[PBE] V₂Ni₁₂P₇ (space group P6̄, No. 174): unit-cell edge length a = 8.993 Å, cell parameter along the c axis = 3.402 Å
[PBE] In2GaAlO6 (space group Cm), +1% biaxial strain in the (001) plane: unit-cell edge length a = 12.86 Å, b-axis lattice constant = 3.253 Å, cell parameter along the c axis = 6.066 Å, ρ = 5.654 g/cc, ⟨d_NN⟩ = 1.941 Å, min. O–1NN distance = 1.840 Å
[PBE] KCu₂NbSe₄ (space group Ama2, No. 40), -1.6% biaxial strain parallel to (001): unit-cell edge length a = 7.710 Å, b-axis lattice constant = 19.01 Å, cell parameter along the c axis = 5.761 Å, ρ = 4.523 g/cc, ⟨d_NN⟩ = 2.564 Å, min. Nb–1NN distance = 2.422 Å [experiment: KCu2NbSe4 (Ama2): a = 7.645, b = 18.791, c = 5.663 Å (diffraction, on the paper's own axes)]
[PBE+U] CuPVO4 (space group P21/c): unit-cell edge length a = 7.670 Å, b-axis lattice constant = 5.862 Å, cell parameter along the c axis = 7.770 Å, conventional-cell β = 91.80 deg
[LDA] Cd₂SeTe (space group P4̄m2, No. 115): unit-cell edge length a = 4.409 Å, cell parameter along the c axis = 6.202 Å, ρ = 5.941 g/cc, ⟨d_NN⟩ = 2.666 Å, shortest interatomic distance involving Cd = 2.634 Å
[PBE] Sr₃NbTi₂O₉ (space group P4/mmm, No. 123): unit-cell edge length a = 3.987 Å, cell parameter along the c axis = 11.96 Å, ρ = 5.202 g/cc, ⟨d_NN⟩ = 2.135 Å
[PBE] CoIr₂NiSi₄ (space group Pm, No. 6), under 12 GPa: unit-cell edge length a = 5.423 Å, b-axis lattice constant = 2.986 Å, cell parameter along the c axis = 6.168 Å, ρ = 10.21 g/cc, ⟨d_NN⟩ = 2.315 Å
[PBE] MnWSb₂ (space group P3̄m1, No. 164): unit-cell edge length a = 4.200 Å, cell parameter along the c axis = 5.485 Å, ρ = 9.557 g/cc, ⟨d_NN⟩ = 2.763 Å, min. Sb–1NN distance = 2.784 Å, maximum first-shell bond length around antimony = 2.787 Å
[LDA] HfTiSi₂ (space group Cmmm, No. 65): unit-cell edge length a = 3.700 Å, b-axis lattice constant = 4.368 Å, cell parameter along the c axis = 7.553 Å, ρ = 7.686 g/cc, ⟨d_NN⟩ = 2.609 Å
[rev-vdW-DF2] Al2B2N3P (space group Pmm2): unit-cell edge length a = 2.760 Å, b-axis lattice constant = 6.095 Å, cell parameter along the c axis = 5.627 Å, ρ = 2.607 g/cc, ⟨d_NN⟩ = 1.625 Å
[PBE] AlSbO₄ (space group P3₁21, No. 152), -1.5% biaxial strain parallel to (0001): unit-cell edge length a = 5.254 Å, cell parameter along the c axis = 12.09 Å, ρ = 3.668 g/cc, ⟨d_NN⟩ = 1.791 Å, min. Sb–1NN distance = 1.886 Å, maximum first-shell bond length around antimony = 1.895 Å
[PBE] GaAlN₂ (space group P3m1, No. 156): unit-cell edge length a = 3.174 Å, cell parameter along the c axis = 15.43 Å, ρ = 4.615 g/cc, ⟨d_NN⟩ = 1.925 Å, min. Al–1NN distance = 1.909 Å, maximum first-shell bond length around aluminum = 1.924 Å